Pt5NiSb in P4/mmm; PET-OMat-S (machine-learned potential); G_Hill 63.35 GPa; VRH Young's modulus 170.6 GPa; maximum phonon frequency at Γ (simulation cell) 216.1 cm^-1; ν (Hill average) 0.346; longitudinal wave velocity of the polycrystalline aggregate 4.061 km/s; aggregate shear-wave velocity VS 1.968 km/s
CdHg4SnTe8Zn2 in Cm; PET-OMat-S (machine-learned potential); G_Hill 7.16 GPa; VRH Young's modulus 19.47 GPa; ν (Hill average) 0.359; longitudinal wave velocity of the polycrystalline aggregate 2.246 km/s; aggregate shear-wave velocity VS 1.054 km/s; elastic-constant Debye temperature TD 107.8 K
rock-salt PbTe in Fm-3m; MACE-MPA-0 (machine-learned potential); G_Hill 20.38 GPa; VRH Young's modulus 51.97 GPa; single-crystal elastic constant C11 91.39 GPa; single-crystal elastic constant C12 12.10 GPa; single-crystal elastic constant C44 12.61 GPa; ν (Hill average) 0.275; vs experimental value: shear modulus 22.6 GPa, Young's modulus 54.1 GPa (300 K, from measured sound speeds, ultrasonic pulse-echo), C11 107.95 GPa (altaite, 298 K), C12 7 GPa (single crystal, 300 K), C44 14.9 GPa (at 10 K), Poisson's ratio 0.26
AlAsInP in P3m1, at the lattice parameters of InAlPSb; PET-OMat-S (machine-learned potential); G_Hill 30.29 GPa; VRH Young's modulus 70.43 GPa; single-crystal elastic constant C11 78.98 GPa; single-crystal elastic constant C12 17.88 GPa; single-crystal elastic constant C13 9.02 GPa; single-crystal elastic constant C33 83.26 GPa
SiTiZr in P-62m; SevenNet-l3i5 (machine-learned potential); G_Hill 46.34 GPa; VRH Young's modulus 124.4 GPa; single-crystal elastic constant C11 187.8 GPa; single-crystal elastic constant C12 106.2 GPa; single-crystal elastic constant C13 109.6 GPa; single-crystal elastic constant C33 159.6 GPa
ordered ScAs0.5Sb0.5 in R-3m; PET-OMAD-S (machine-learned potential); G_Hill 40.89 GPa; VRH Young's modulus 104.2 GPa; single-crystal elastic constant C11 124.5 GPa; single-crystal elastic constant C12 41.54 GPa; single-crystal elastic constant C13 62.64 GPa; single-crystal elastic constant C33 112.3 GPa
AgCuRh6 in C2/m; SevenNet-0 (machine-learned potential); G_Hill 48.63 GPa; VRH Young's modulus 135.3 GPa; ν (Hill average) 0.392; longitudinal wave velocity of the polycrystalline aggregate 4.895 km/s; aggregate shear-wave velocity VS 2.065 km/s; elastic-constant Debye temperature TD 286.0 K
Ag2CdGeS3Se in Cm; GGA-PBEsol; G_Hill 16.88 GPa; VRH Young's modulus 46.41 GPa; ν (Hill average) 0.374; longitudinal wave velocity of the polycrystalline aggregate 4.024 km/s; aggregate shear-wave velocity VS 1.804 km/s
AgO5Se2 in C2/c; SevenNet-l3i5+D3(BJ) (machine-learned potential); G_Hill 11.27 GPa; VRH Young's modulus 28.43 GPa; ν (Hill average) 0.261
Ag9NiTa2 in P4/mmm; SevenNet-0 (machine-learned potential) (remark: doubtful: it relaxed to a cell whose proportions differ from the given one's by over 8%); G_Hill 19.07 GPa; VRH Young's modulus 54.02 GPa; single-crystal elastic constant C11 128.1 GPa; single-crystal elastic constant C12 92.17 GPa; single-crystal elastic constant C13 103.2 GPa; single-crystal elastic constant C33 112.8 GPa
FeMg2N4Ta in P2/m; SevenNet-0 (machine-learned potential) (remark: not the ground state); G_Hill 61.10 GPa; VRH Young's modulus 162.6 GPa; maximum phonon frequency at Γ (simulation cell) 597.9 cm^-1; ν (Hill average) 0.331; longitudinal wave velocity of the polycrystalline aggregate 5.947 km/s; aggregate shear-wave velocity VS 2.992 km/s
PdSe2Zr6 in P-62m; PET-OMat-S (machine-learned potential); G_Hill 51.00 GPa; VRH Young's modulus 132.8 GPa; single-crystal elastic constant C11 180.6 GPa; single-crystal elastic constant C12 70.97 GPa; single-crystal elastic constant C13 88.17 GPa; single-crystal elastic constant C33 151.6 GPa
BiCdSc in P4/nmm; MACE-MPA-0 (machine-learned potential); G_Hill 20.43 GPa; VRH Young's modulus 52.69 GPa; single-crystal elastic constant C11 56.48 GPa; single-crystal elastic constant C12 20.52 GPa; single-crystal elastic constant C13 34.68 GPa; single-crystal elastic constant C33 113.6 GPa
Co2FeNi4Pd in P-4m2; EAM (force field); G_Hill 61.62 GPa; VRH Young's modulus 163.8 GPa; single-crystal elastic constant C11 203.4 GPa; single-crystal elastic constant C12 137.1 GPa; single-crystal elastic constant C13 139.9 GPa; single-crystal elastic constant C33 195.5 GPa
Be4MgTe5 in I-4m2; PET-OMat-S+D3(BJ) (machine-learned potential); G_Hill 29.54 GPa; VRH Young's modulus 75.06 GPa; single-crystal elastic constant C11 102.5 GPa; single-crystal elastic constant C12 18.56 GPa; single-crystal elastic constant C13 39.72 GPa; single-crystal elastic constant C33 90.05 GPa
Ta5Zr2 in I4/mmm; PET-OMAD-S (machine-learned potential); G_Hill 24.14 GPa; VRH Young's modulus 68.11 GPa; single-crystal elastic constant C11 156.8 GPa; single-crystal elastic constant C12 123.7 GPa; single-crystal elastic constant C13 110.6 GPa; single-crystal elastic constant C33 143.9 GPa
K2S5 in C2/m; MACE-MPA-0 (machine-learned potential); G_Hill 8.56 GPa; VRH Young's modulus 22.00 GPa; ν (Hill average) 0.285; longitudinal wave velocity of the polycrystalline aggregate 3.662 km/s; aggregate shear-wave velocity VS 2.007 km/s; elastic-constant Debye temperature TD 223.1 K
ordered Ba0.75Ca0.25S in P4/mmm; PET-OMat-S (machine-learned potential); G_Hill 25.64 GPa; VRH Young's modulus 64.12 GPa; single-crystal elastic constant C11 75.23 GPa; single-crystal elastic constant C12 35.98 GPa; single-crystal elastic constant C13 17.27 GPa; single-crystal elastic constant C33 94.06 GPa
Co3Ni8 in C2/m; SevenNet-l3i5 (machine-learned potential); G_Hill 100.4 GPa; VRH Young's modulus 262.7 GPa; ν (Hill average) 0.308; longitudinal wave velocity of the polycrystalline aggregate 6.333 km/s; aggregate shear-wave velocity VS 3.335 km/s; elastic-constant Debye temperature TD 502.1 K
CsAgPtF6 in P312; r²SCAN; G_Hill 4.85 GPa; VRH Young's modulus 13.63 GPa; single-crystal elastic constant C11 38.94 GPa; single-crystal elastic constant C12 33.16 GPa; single-crystal elastic constant C13 17.56 GPa
Rb2SbScTe4 in P2/m; SevenNet-0 (machine-learned potential); G_Hill 12.04 GPa; VRH Young's modulus 31.45 GPa; ν (Hill average) 0.306; longitudinal wave velocity of the polycrystalline aggregate 3.000 km/s; aggregate shear-wave velocity VS 1.585 km/s; elastic-constant Debye temperature TD 158.7 K
ordered Ba0.25Ca0.75S in P4/mmm, at the lattice parameters of BaSr3S4; GGA-PBEsol; G_Hill 26.34 GPa; VRH Young's modulus 62.23 GPa; single-crystal elastic constant C11 70.29 GPa; single-crystal elastic constant C12 18.66 GPa; single-crystal elastic constant C13 14.06 GPa
LaN2Zr in P4/mmm; PET-OMat-S (machine-learned potential); G_Hill 98.39 GPa; VRH Young's modulus 246.8 GPa; single-crystal elastic constant C11 277.3 GPa; single-crystal elastic constant C12 125.0 GPa; single-crystal elastic constant C13 90.05 GPa; single-crystal elastic constant C33 343.4 GPa
CoCuNi in I4mm; MACE-MPA-0 (machine-learned potential); G_Hill 78.41 GPa; VRH Young's modulus 204.1 GPa; energy per atom referenced to the P4/nmm structure 98.91 meV per atom; ν (Hill average) 0.302; longitudinal wave velocity of the polycrystalline aggregate 5.579 km/s; aggregate shear-wave velocity VS 2.973 km/s
Cr2MnV5 in I4/mmm, at the lattice parameters of TiV5Cr2; SevenNet-l3i5 (machine-learned potential); G_Hill 47.50 GPa; VRH Young's modulus 128.8 GPa; single-crystal elastic constant C11 218.4 GPa; single-crystal elastic constant C12 116.5 GPa; single-crystal elastic constant C13 113.0 GPa; single-crystal elastic constant C33 223.5 GPa
Ba2FeIr4Ge3 in P-4m2; PET-OMat-S (machine-learned potential); G_Hill 42.88 GPa; VRH Young's modulus 113.0 GPa; single-crystal elastic constant C11 157.8 GPa; single-crystal elastic constant C12 85.25 GPa; single-crystal elastic constant C13 81.41 GPa; single-crystal elastic constant C33 127.1 GPa
ordered ZrSe0.5S0.5 in Aem2; PET-OMat-S (machine-learned potential); G_Hill 29.95 GPa; VRH Young's modulus 79.54 GPa; maximum phonon frequency at Γ (simulation cell) 309.6 cm^-1; energy relative to the Imma ordering -6.472 meV per atom; ν (Hill average) 0.328; longitudinal wave velocity of the polycrystalline aggregate 4.326 km/s
Fe7Pd in Pmmm; EAM (force field); G_Hill 75.38 GPa; VRH Young's modulus 197.6 GPa; ν (Hill average) 0.311; longitudinal wave velocity of the polycrystalline aggregate 5.657 km/s; aggregate shear-wave velocity VS 2.965 km/s; elastic-constant Debye temperature TD 430.8 K
Nb2ScSi2Ti in Ima2; SevenNet-0 (machine-learned potential) (remark: doubtful: it relaxed to a cell whose proportions differ from the given one's by over 8%); G_Hill 31.64 GPa; VRH Young's modulus 88.22 GPa; ν (Hill average) 0.394; longitudinal wave velocity of the polycrystalline aggregate 5.855 km/s; aggregate shear-wave velocity VS 2.448 km/s; elastic-constant Debye temperature TD 317.2 K
PdZn4 in Immm; PET-OMAD-S (machine-learned potential); G_Hill 38.89 GPa; VRH Young's modulus 105.0 GPa; ν (Hill average) 0.349; longitudinal wave velocity of the polycrystalline aggregate 4.362 km/s; aggregate shear-wave velocity VS 2.099 km/s; elastic-constant Debye temperature TD 292.6 K
CoNiAl in P3m1; PET-OMat-S (machine-learned potential); G_Hill 66.94 GPa; VRH Young's modulus 174.3 GPa; single-crystal elastic constant C11 224.6 GPa; single-crystal elastic constant C12 110.7 GPa; single-crystal elastic constant C13 89.70 GPa; single-crystal elastic constant C33 298.4 GPa
CsAlTe2 in C2/c; SevenNet-l3i5 (machine-learned potential); G_Hill 3.07 GPa; VRH Young's modulus 8.12 GPa; ν (Hill average) 0.321; longitudinal wave velocity of the polycrystalline aggregate 1.726 km/s; aggregate shear-wave velocity VS 0.887 km/s; elastic-constant Debye temperature TD 83.72 K